First-principles data

GGA-PBEsol run on Ti2GaSi (P63/mmc) finished: crystallographic density Dx = 4.810 g/cm3, mean nearest-neighbour (NN) spacing = 2.524 Å, unit-cell edge length a = 3.356 Å, lattice parameter c = 13.70 Å, average distance from the Si site to its 6 nearest neighbors = 2.458 Å
GGA-PBE run on β-NiZn (Pm-3m), -1.2% uniaxial strain along [001] finished: crystallographic density Dx = 8.555 g/cm3, mean nearest-neighbour (NN) spacing = 2.501 Å, minimum first-shell coordination distance d_min of Ni = 2.501 Å, distance from Ni to its farthest first-shell neighbor = 2.501 Å
GGA-PBE run on NaAl2NbO6 (P4mm) finished: crystallographic density Dx = 3.452 g/cm3, mean nearest-neighbour (NN) spacing = 1.911 Å, unit-cell edge length a = 3.616 Å, lattice parameter c = 9.779 Å, mean first-shell distance at the Al site = 1.915 Å
GGA-PBEsol run on Cs2LiInCl6 (Fm-3m) finished: crystallographic density Dx = 3.733 g/cm3, mean nearest-neighbour (NN) spacing = 2.748 Å, unit-cell edge length a = 10.22 Å, average distance from the In site to its 6 nearest neighbors = 2.524 Å
r²SCAN+D3(BJ) run on MoNbS4 (P-6m2) finished: crystallographic density Dx = 4.706 g/cm3, mean nearest-neighbour (NN) spacing = 2.436 Å, unit-cell edge length a = 3.251 Å, lattice parameter c = 12.22 Å, average distance from the Nb site to its 6 nearest neighbors = 2.453 Å
GGA-PBE run on KInSe2 (I-42d) finished: crystallographic density Dx = 3.786 g/cm3, mean nearest-neighbour (NN) spacing = 2.787 Å, unit-cell edge length a = 7.560 Å, lattice parameter c = 9.575 Å, average distance from the K site to its 4 nearest neighbors = 3.295 Å
GGA-PBEsol run on CuCoPtNi (Pmmm) finished: crystallographic density Dx = 13.09 g/cm3, mean nearest-neighbour (NN) spacing = 2.555 Å, unit-cell edge length a = 3.580 Å, b = 3.647 Å, lattice parameter c = 3.657 Å, average distance from the Cu site to its 12 nearest neighbors = 2.565 Å
GGA-PBE run on rock-salt YN (Fm-3m) finished: crystallographic density Dx = 5.795 g/cm3, mean nearest-neighbour (NN) spacing = 2.452 Å, unit-cell edge length a = 4.904 Å, average distance from the N site to its 6 nearest neighbors = 2.452 Å [expt.: density = 5.89 g/cm³ (X-ray density), a = 4.88 Å (X-ray diffraction)]